We ran HSE on Ge2Sc2Te5 (space group P-3m1, #164) (+1% equibiaxial strain in (0001)) and found that its calculated electronic band gap is 1.06 eV.
We ran HSE06@PBE on Ba2MgB6O12 (space group R-3) (at 3 GPa) and found that its calculated minimum direct band gap is 7.596 eV.
When ordered In0.75Ga0.25P0.75Sb0.25 (space group Pm, #6) is calculated with GGA-PBEsol, the compression modulus is 61 GPa.
When AlGaInP3 (space group Cm, #8) (at a pressure of 1 GPa) is calculated with PBEsol+D3(BJ), the cell volume per atom is 21.4 Å^3/atom.
We ran rev-vdW-DF2 on ReMoTe4 (space group P-6m2, #187) (at a pressure of 2 GPa) and found that its ΔV/V is -5.165 %.
When MgGeN2 (Pna21) is measured, the band gap is 4.28 eV (film, optical transmittance). We ran GGA-PBE on MgGeN2 (space group P3m1, #156) and found that its calculated electronic band gap is 0.27 eV.
When ordered Ga0.5In0.5N (space group R-3m, #166) (in the unit cell of GaScN2) is calculated with GGA-PBEsol, the lowest q = 0 optical phonon frequency ν_opt (minus sign if imaginary) is 153.2 cm-1.
Experiment gives unstrained TaKO3 (cubic perovskite, Pm-3m) a highest zone-centre phonon of 838 cm⁻¹ (232 K, infrared reflectance). When cubic TaKO3 (+1% equibiaxial strain in (001)) is calculated with SevenNet-l3i5 (machine-learned potential) (remark: without LO-TO splitting), the highest phonon wavenumber at q = 0 (without LO–TO splitting) is 511 cm-1.
When Al2LuLaO6 (space group P4/mmm, #123) (at a pressure of 10 GPa) is calculated with r²SCAN (remark: doubtful), the hole effective mass (harmonic mean over directions) is 0.873 m_e.
When Ru4Ge3Si (space group R3) is calculated with HSE06@PBE (remark: doubtful: the k-points may have missed a band edge, or a crossing of bands), the calculated minimum direct band gap is 0.393 eV.
We ran GFN1-xTB (tight binding) on ordered Sn0.5Ge0.25Si0.25 (space group Pmm2, #25) (-0.75% strain applied along the [100] axis) and found that its cell volume per atom is 27.6 Å^3/atom.
When ScBN2 (space group Pmm2, #25) is calculated with rev-vdW-DF2, the electron effective mass is 0.53 m_e.
We ran PET-OMat-S (machine-learned potential) on Ni6PtMn (space group Fm-3m, #225) (+1.5% strain applied along the [001] axis) and found that its strain energy Es is 1.241 meV/atom and its applied uniaxial stress (σ > 0 for tension) is 2.300 GPa.
When HfSrH6 (space group R-3m, #166) is calculated with AM05, the calculated electronic band gap is 0.00 eV.
Experimentally, Fe (Im-3m) has an ordered moment of 2.22 μB (bcc, for Fe, polarised neutron diffraction). We ran GGA-PBEsol on bcc Fe (space group Im-3m) and found that its electronic density of states near the Fermi level (within about 0.2 eV) is 0.964 states/eV per atom, its Fermi-surface average of vF is 3.993 10⁵ m/s, its spin polarization around the Fermi energy is 47.03 % and its largest local spin magnetic moment μ_spin is 2.204 μB.
We ran GGA-PBEsol on ordered Ta0.5Nb0.5N (space group P-6, #174) and found that its unit-cell parameter a is 5.189 Å, its unit-cell parameter c is 5.786 Å, its D_calc is 11.15 g/cm3, its average nearest-neighbor distance is 2.075 Å, its shortest Nb–neighbor distance in the first coordination shell is 2.041 Å and its d_max from Nb to its first coordination shell is 2.168 Å.
When CoNiAs2 (space group P-3m1) (-2.4% uniaxial strain along [11-20], other dimensions held) is calculated with PW91, the electronic density of states near the Fermi level (within about 0.2 eV) is 0.653 states/eV per atom and the Fermi-surface average of vF is 4.411 10⁵ m/s.
In the lab, TiO2 (I41/amd) shows a band gap of 3.2 eV (anatase). When anatase (TiO2) is calculated with GGA-PBEsol, the calculated electronic band gap is 2.11 eV.
We ran GGA-PBE on LaGaO3 (space group Imma) (+1.5% uniaxial strain along [001]) and found that its d_max from La to its first coordination shell is 2.516 Å and its mean transverse strain ε_trans is -0.451 %.
We ran GGA-PBE on 4H-ZnS (space group P63mc, #186) and found that its lowest q = 0 optical phonon frequency ν_opt (minus sign if imaginary) is 55.60 cm-1.
When ordered ZrMo0.5W0.5Si4 (space group C222, #21) is calculated with TPSS, the electronic density of states near the Fermi level (within about 0.4 eV) is 0.307 states/eV per atom.
When wurtzite InP (space group P63mc, #186) (+4.5% strain along [0001], no Poisson relaxation) is calculated with GGA-PBEsol, the lowest q = 0 optical phonon frequency ν_opt (minus sign if imaginary) is 55.76 cm-1.
Measurements on unstrained HfSe2 (P-3m1) find a static permittivity of 38.2 (in the basal plane, infrared reflectivity). We ran r²SCAN on HfSe2 (space group P21/c, #14) (+2% biaxial strain parallel to (100), zero out-of-plane strain) (remark: doubtful) and found that its low-frequency dielectric constant is 23.0.
We ran DFT-LDA on NbTi2N3 (space group C2/m, #12) (C2/m-type order, 50% pairs of dissimilar atoms) and found that its calculated electronic band gap is 0.00 eV.